Calculated properties

Within r²SCAN, of the electrons alone, at long wavelengths, rock-salt ZnO (Fm-3m) is found to have a refractive index of 2.181 and a birefringence of 0.000. In experiments on ZnO (hexagonal, P63mc), the size of the birefringence is 0.016 (at 589 nm). In experiments on ZnO (wurtzite, P63mc), the refractive index is 2.008 (one of two listed values).
Within r²SCAN, of the electrons alone, at long wavelengths, GaSiO3 (I41/a) is found to have a refractive index of 1.659 and a birefringence of 0.017.
scheelite-type BaWO4 (I41/a) was studied in B3LYP, of the electrons alone, at long wavelengths, where its refractive index equals 1.752 and its birefringence equals 0.005. Experimentally, it has a refractive index of 1.84.
Within r²SCAN, of the electrons alone, at long wavelengths, HfMgN2 (R-3m) is found to have a refractive index of 2.679 and a birefringence of 0.383.
Sc2C3N6 (R-3c) was studied in r²SCAN, of the electrons alone, at long wavelengths, where its refractive index equals 2.079 and its birefringence equals 0.712.
Within r²SCAN, of the electrons alone, at long wavelengths, double perovskite ReBa2LiO6 is found to have a refractive index of 2.075 and a birefringence of 0.000.
Sr2P2O7 (P-1) was studied in HSE06, of the electrons alone, at long wavelengths, where its refractive index equals 1.608 and its birefringence equals 0.021.
Ga2Zn3CdAg2S8 (P1) was studied in r²SCANh, of the electrons alone, at long wavelengths, where its refractive index equals 2.328 and its birefringence equals 0.027.
Hf7MgSrO16 (P1) was studied in PBE0, of the electrons alone, at long wavelengths, where its refractive index equals 1.985 and its birefringence equals 0.026.
PbHfB2O6 (R-3) was studied in r²SCAN, of the electrons alone, at long wavelengths, where its refractive index equals 1.964 and its birefringence equals 0.096.
Zr3HfO8 (I-42m) was studied in r²SCAN, of the electrons alone, at long wavelengths, where its refractive index equals 2.233 and its birefringence equals 0.126.
Within r²SCAN, of the electrons alone, at long wavelengths, InGaO2 (Pbca) is found to have a refractive index of 2.713 and a birefringence of 0.383.
Within r²SCAN, of the electrons alone, at long wavelengths, sulvanite-type VCu3Te4 (P-43m) is found to have a refractive index of 3.266 and a birefringence of 0.000.
Within HSE06, of the electrons alone, at long wavelengths, Bi3LuO6 (R-3) is found to have a refractive index of 2.161 and a birefringence of 0.073.
LaAgO2 (R-3m) was studied in B3LYP, of the electrons alone, at long wavelengths, where its refractive index equals 1.991 and its birefringence equals 0.014.
Within r²SCAN, of the electrons alone, at long wavelengths, pyrochlore Ti2Sm2O7 is found to have a refractive index of 2.344 and a birefringence of 0.000.